First-principles data

Cr₃SnO₈ (P2, #3) was studied in PET-OMat-S (machine-learned potential), where its volume equals 11 Å³ per atom. Within PBEsol, CsLiZrF₆ (P3̄1c, #163) is found to have a volume of 18 Å³ per atom. In₂S₃ (R3̄m, #166) was studied in HSE06+D3, where its volume equals 24 Å³ per atom. Experiment gives In2S3 (R-3c) a volume of 21.83 Å³/atom (diffraction). Within HSE06, ordered In₀.₅Al₀.₅Se (I4̄2d, #122) is found to have a volume of 28 Å³ per atom. CuAl₂O₄ spinel (at 6 GPa) was studied in PET-OMat-S (machine-learned potential), where its volume equals 9 Å³ per atom. When CuAl2O4 (Fd-3m) at ambient pressure is measured, the volume is 9.33 Å³/atom (diffraction). Na₄Co₇O₁₆ (P2₁, #4) was studied in r2SCAN, where its volume equals 11 Å³ per atom. Within HSE06, La₂S₂HF (P6̄m2, #187) is found to have a volume of 19 Å³ per atom. Sn₃Ge₇Si₂ (Cm, #8) (+2% biaxial strain in the (010) plane) was studied in GFN1-xTB (tight binding), where its volume equals 26 Å³ per atom. Within rev-vdW-DF2, PbS (Cmcm) (at 2 GPa) is found to have a volume of 25 Å³ per atom. When PbS (Fm-3m) at ambient pressure is measured, the volume is 25.91 Å³/atom (150 K, diffraction). Within r2SCAN+D3(BJ), C14H8Se2 (Pbca) (at 4 GPa) is found to have a volume of 9 Å³ per atom. Measurements on C14H8Se2 (Pbca) at ambient pressure find a volume of 11.95 Å³/atom (293 K, diffraction). Within MACE-MPA-0 (machine-learned potential), Fe₄As₃PSe₄ (P1, #1) (P1 order with 50% unlike pairs) is found to have a volume of 15 Å³ per atom. gray As (R3̄m, #166) (+4.5% uniaxial strain along [11-20]) was studied in LDA, where its volume equals 21 Å³ per atom. In experiments on unstrained As (R-3m), the volume is 21.52 Å³/atom (299 K, diffraction). Within PBEsol, FeAu₈ (I4/mmm, #139) is found to have a volume of 17 Å³ per atom. Ni₄Cu₅Ru₃ (P3m1, #156) was studied in MACE-MPA-0 (machine-learned potential), where its volume equals 12 Å³ per atom. W₁₈O₄₉ (P2/m, #10) (+0.75% biaxial strain in the (001) plane) was studied in r2SCAN+SOC, where its volume equals 13 Å³ per atom. Measurements on unstrained W18O49 (P2/m) find a volume of 13.13 Å³/atom (diffraction). Within r2SCAN, SrTiN₂O₈ (C2/c, #15) (-3.6% biaxial strain in the (100) plane) is found to have a volume of 11 Å³ per atom.